{"compound": "monoclinic NbHfCa₂N₄", "space_group": "P2/m", "method": "MACE-MPA-0 (machine-learned potential)", "remark": "without LO-TO splitting", "top zone-centre optical mode [cm-1]": 576}
{"compound": "Sr4CdCuP2As2", "space_group": "Pm", "method": "DFT (PBEsol)", "remark": "without LO-TO splitting", "top zone-centre optical mode [cm-1]": 346}
{"compound": "Ti4ZrN4", "space_group": "I4/m", "method": "SevenNet-l3i5 (machine-learned potential)", "remark": "without LO-TO splitting", "top zone-centre optical mode [cm-1]": 557}
{"compound": "orthorhombic Nb₂Ta₂AsN₃", "space_group": "Pmm2", "system": "(001) biaxial strain, ε = +0.8%", "method": "MACE-MPA-0 (machine-learned potential)", "remark": "doubtful: it relaxed to a cell whose proportions differ from the given one's by over 8%; without LO-TO splitting", "top zone-centre optical mode [cm-1]": 446}
{"compound": "SrAlF6", "space_group": "Fm-3m", "system": "+1.2% biaxial strain in the (001) plane", "method": "HSE06 hybrid DFT", "remark": "without LO-TO splitting", "top zone-centre optical mode [cm-1]": 592}
{"compound": "cotunnite HfO2", "space_group": "Pnma", "system": "-3% uniaxial strain along [010], other dimensions held", "method": "r2SCAN meta-GGA", "remark": "without LO-TO splitting", "top zone-centre optical mode [cm-1]": 728, "observed": "unstrained HfO2 (P21/c): highest zone-centre phonon 773 cm⁻¹ (Raman scattering)"}
{"compound": "BeCdPo2", "space_group": "Pmn21", "method": "HISS+SOC", "remark": "without LO-TO splitting", "top zone-centre optical mode [cm-1]": 440}
{"compound": "tetragonal IrMo", "space_group": "P4/mmm", "method": "DFT (PBEsol)", "remark": "without LO-TO splitting", "top zone-centre optical mode [cm-1]": 170}
{"compound": "CdZnS2", "space_group": "P3m1", "method": "DFT (PBEsol)", "remark": "without LO-TO splitting", "top zone-centre optical mode [cm-1]": 326}
{"compound": "tetragonal Pb₂OSe", "space_group": "I4̄2d", "method": "HSE06 hybrid DFT", "remark": "without LO-TO splitting", "top zone-centre optical mode [cm-1]": 281}
{"compound": "hexagonal NiO₂", "space_group": "P6₃mc", "method": "HSE06+D3", "remark": "without LO-TO splitting", "top zone-centre optical mode [cm-1]": 720}
{"compound": "Ga6P2AsSb3", "space_group": "P3m1", "system": "+2.4% uniaxial strain along [0001]", "method": "GAM", "remark": "without LO-TO splitting", "top zone-centre optical mode [cm-1]": 328}
{"compound": "BeZn2S3", "space_group": "Imm2", "system": "at 3 GPa", "method": "r2SCAN meta-GGA", "remark": "without LO-TO splitting", "top zone-centre optical mode [cm-1]": 561}
{"compound": "tetragonal Rh₂Ru₄MoTa", "space_group": "P4/mmm", "method": "PET-OMat-S (machine-learned potential)", "remark": "without LO-TO splitting", "top zone-centre optical mode [cm-1]": 217}
{"compound": "orthorhombic Pd₂B", "space_group": "Pnnm", "system": "(100) biaxial strain, ε = -2.4%", "method": "r2SCAN meta-GGA", "remark": "without LO-TO splitting", "top zone-centre optical mode [cm-1]": 596}
{"compound": "hexagonal Al₂Ir", "space_group": "P6̄2m", "method": "DFT (PBEsol)", "remark": "without LO-TO splitting", "top zone-centre optical mode [cm-1]": 436}